DFT results

PBEsol run on L10 VIr [P4/mmm] finished: D(E) averaged from about 0.4 eV below to about 0.4 eV above E_F = 1.056 states/eV per atom
PBE run on trigonal Mo3IrCuAl3 intermetallic [P3m1] (remark: doubtful: it includes the strain energy of another functional's geometry) finished: formation energy from the elements = -0.09 eV atom⁻¹
WC run on rhombohedral ScIn2AlO6 (scandium indium aluminum oxide) [R3], fixed ScGa2AlO6 cell (remark: doubtful) finished: harmonic average of the effective mass of holes over crystal directions = 1.281 mₑ
LDA run on orthorhombic Pb2SSe [Pmmn], P = 1.5 GPa (remark: without LO-TO splitting) finished: top zone-centre optical mode = 193 cm-1
GFN1-xTB (tight binding) run on trigonal WTiS3Se [P3m1], +0.75% (0001) biaxial strain finished: D(E) averaged from about 0.2 eV below to about 0.2 eV above E_F = 0.435 states/eV per atom, strain-induced change in total energy = 1.167 meV atom⁻¹, average in-plane stress (σ_xx + σ_yy)/2 (tensile > 0) = 1.440 GPa
rev-vdW-DF2 run on tetragonal Ti2CS2 [I4/mmm] finished: volume = 17.4 Å³ per atom
AM05 run on tetragonal ThRu2Ga2 intermetallic [I4/mmm] finished: volume = 17.8 Å³ per atom
Stillinger-Weber (force field) run on rhombohedral Zn3Cd5SSe7 [R3m] finished: bulk elastic modulus = 59 GPa
rSCAN run on rock-salt potassium fluoride, P = 2.5 GPa (remark: doubtful) finished: harmonic average of the effective mass of holes over crystal directions = 2.679 mₑ
GW (G₀W₀@PBE) run on tetragonal K2TaNbO6 (potassium tantalum niobium oxide) [P4/mmm], P = 8 GPa finished: theoretical energy band gap = 2.83 eV [lab value: KTa0.5Nb0.5O3 (alloy) at ambient pressure: band gap = 3.6 eV]
LDA run on trigonal TiS2 (titanium(IV) sulfide) [P-3m1], -1.5% (0001) biaxial strain finished: D(E) averaged from about 0.2 eV below to about 0.2 eV above E_F = 0.231 states/eV per atom, avg. Fermi velocity v_F = 4.173 10⁵ m/s, strain-induced change in total energy = 4.805 meV atom⁻¹, average in-plane stress (σ_xx + σ_yy)/2 (tensile > 0) = -2.904 GPa
PBEsol run on orthorhombic NaSbO3 (sodium antimonate) [Cmcm] finished: harmonic average of the effective mass of holes over crystal directions = 1.493 mₑ, relative energy E_rel (reference: Pnma structure) = 12.19 meV atom⁻¹
SevenNet-0 (machine-learned potential) run on marcasite-type ruthenium diarsenide finished: volume = 17.3 Å³ per atom [lab value: volume = 16.61 Å³/atom (diffraction)]
MACE-MPA-0 (machine-learned potential) run on rhombohedral Hf3Zr2N5 (hafnium zirconium nitride) [R-3m] finished: bulk elastic modulus = 264 GPa
MACE-MPA-0 (machine-learned potential) run on tetragonal KVO2 (potassium vanadium oxide) [P4/mmm] finished: lowest zone-center optical phonon frequency (negative if imaginary) = -455.4 cm-1
PBEsol run on tetragonal MnFePt6 intermetallic [P4/mmm], -1.6% (100) biaxial strain finished: cell parameter along the c axis = 7.612 Å, crystal density = 18.69 g cm⁻³, average nearest-neighbor distance ⟨d_NN⟩ = 2.683 Å, minimum first-shell distance around Pt = 2.674 Å, d_max from Pt to its first coordination shell = 2.752 Å, strain along the (100) plane normal = 1.793 %
optB88-vdW run on hexagonal CrP (chromium monophosphide) [P6_3/mmc], fixed CrAs cell finished: D(E) averaged from about 0.2 eV below to about 0.2 eV above E_F = 0.633 states/eV per atom, avg. Fermi velocity v_F = 3.951 10⁵ m/s, spin polarization ratio near the Fermi energy = 30.15 %, largest atomic spin magnetic moment = 2.619 μB
r2SCAN run on tetragonal LaLuAl2O6 (lanthanum lutetium aluminum oxide) [P4/mmm], P = 2.5 GPa finished: a-axis lattice constant = 3.709 Å, cell parameter along the c axis = 7.413 Å, crystal density = 7.553 g cm⁻³, average nearest-neighbor distance ⟨d_NN⟩ = 1.993 Å, minimum first-shell distance around Lu = 2.575 Å, d_max from Lu to its first coordination shell = 2.623 Å
PBEsol run on MnFeTe2 (manganese iron telluride), 2D form, uniaxial strain of -2% in the sheet plane, transverse to the shortest primitive vector finished: work function φ = 4.41 eV
vdW-DF run on Ru2Ni [P-62m] (remark: doubtful: it includes the strain energy of another functional's geometry) finished: formation energy from the elements = 0.17 eV atom⁻¹
r²SCAN+D3(BJ) run on Janus SnSSe finished: formation energy from the elements = -0.51 eV atom⁻¹
PBE run on orthorhombic NiB (nickel monoboride) [Pnma] finished: D(E) averaged from about 0.2 eV below to about 0.2 eV above E_F = 0.398 states/eV per atom
PBE run on tetragonal diiron arsenide [P4/nmm] finished: a-axis lattice constant = 3.670 Å, cell parameter along the c axis = 5.785 Å, crystal density = 7.956 g cm⁻³, average nearest-neighbor distance ⟨d_NN⟩ = 2.405 Å [lab value: a = 3.627, c = 5.973 Å (Cu2Sb type)]
SevenNet-0 (machine-learned potential) run on tetragonal Ag2ZnSnS4 (silver zinc tin sulfide) [I-4] finished: Voigt–Reuss–Hill shear modulus = 13.82 GPa, isotropic Young's modulus in the Voigt–Reuss–Hill (VRH) scheme = 38.02 GPa, relative energy E_rel (reference: Pmn21 structure) = -2.61 meV atom⁻¹, polycrystalline Poisson's ratio ν (Hill average) = 0.375, longitudinal sound speed in the polycrystalline material = 3.872 km s⁻¹, transverse sound velocity v_t of the polycrystalline aggregate = 1.730 km s⁻¹